DFT results

At the a thermal average over PBEsol's bands (fitted to HSE06's, with spin-orbit coupling) level, GaAl3P4 (space group P-43m) shows a holes' conductivity mass on HSE06's bands of 0.645 mₑ.
At the r2SCAN+U level, Li4CoF7 (space group P1) shows a volume of 10.0 Å³/atom.
At the HSE06 level, ScNbO4 (space group Cmcm) shows a theoretical band gap of 3.80 eV. In experiments on ScNbO4 (P2/c), the optical gap is 4.8 eV (from a fit with excitons, not a Tauc plot, at room temperature, by diffuse reflectance, on a powder).
According to r2SCAN, Mg2InPN4 (space group Pmn21) has a lattice thermal conductivity in its best direction at 300 K by the Boltzmann equation in r2SCAN of 33.76 W/(m K) and a rise in the lattice thermal conductivity in r2SCAN at 300 K with one isotope of each element of 1.74 %.
At the r2SCAN level, a (0001) slab of Sr2Au3In4 (space group P-62m) shows a surface energy of 0.78 J/m2.
According to r2SCAN, SrIrIn2 (space group Cmcm) has a volume of 24.2 Å³/atom.
According to Boltzmann equation in r2SCAN+rVV10, Ba2ZnS3 (space group Pnma) has a share of the lattice thermal conductivity that is tunnelling between modes at 300 K by the Boltzmann equation in r2SCAN of 7.10 %, a ratio of the best direction's lattice thermal conductivity to the worst's at 300 K by the Boltzmann equation in r2SCAN of 1.35, a lattice thermal conductivity in its worst direction at 300 K by the Boltzmann equation in r2SCAN of 1.90 W/(m K), a mean width of the phonons, as a share of their frequency, at 300 K by the Boltzmann equation in r2SCAN of 2.03 % and a mean lattice thermal conductivity at 300 K by the Boltzmann equation in r2SCAN of 2.21 W/(m K).
According to r2SCAN, Lu3S4 (space group I4/mmm) has a density of 7.10 g/cm³, an energy above competing phases of 40 meV/atom, a cohesive energy of 5.79 eV/atom and a states at Fermi level of 0.21 per eV per atom.
According to r2SCAN+rVV10, CaSe (space group F-43m) has a density of 2.84 g/cm³, an energy above competing phases of 349 meV/atom and a cohesive energy of 4.45 eV/atom. In experiments on CaSe (Fm-3m), the density is 3.82 g/cm³ and the cohesive energy is 776 kJ/mol (heats of formation).
At the HSE06 level, Sr6GaN5 (space group P63/mcm) shows a lattice thermal conductivity along a at 300 K by the Boltzmann equation in HSE06 of 2.95 W/(m K), a lattice thermal conductivity along b at 300 K by the Boltzmann equation in HSE06 of 2.95 W/(m K), a lattice thermal conductivity along c at 300 K by the Boltzmann equation in HSE06 of 4.23 W/(m K), a free path beyond which half of the heat is carried at 300 K by the Boltzmann equation in HSE06 of 22.4 nm, a mean lattice thermal conductivity with one isotope of each element at 300 K by the Boltzmann equation in HSE06 of 3.38 W/(m K) and a share of the heat-carrying phonons' scattering that is by four-phonon collisions at 300 K by the Boltzmann equation in HSE06 of 9.9 %.
According to perturbation theory (r2SCAN), ordered inverse spinel Zn2SnO4 (space group P4122) (temperature: 600, bands: hse06, carriers: holes, doping: 19) has an electronic permittivity, as AMSET was given it of 4.1.
According to r2SCAN, a (111) slab of YMn2Pd9 (space group P4/mmm) has a surface energy of 1.64 J/m2.
At the r2SCAN, of the electrons alone, at long wavelengths level, PbSnTe2 (space group R-3m) shows a birefringence of 0.011 and a refractive index of 5.777.
According to phonons at Γ and the response to a field (r2SCAN), Y3AlO6 (space group Cmc21) has a static permittivity, as AMSET was given it of 13.2 and a polar phonon's effective energy of 68 meV.
At the G0W0 from r2SCAN (with r2SCAN's spin-orbit coupling added) level, Ga3AlP4 (space group I-42m) shows a theoretical least direct gap by G0W0 with spin-orbit coupling of 2.47 eV and a theoretical excess of the least direct gap over the band gap by G0W0 with spin-orbit coupling of 0.04 eV.
According to an optimally tuned hybrid (PBE-based, with a spin-orbit correction), LaCuOTe (space group P4/nmm) has a theoretical excess of the least direct gap over the band gap, by the optimally tuned hybrid of 0.00 eV.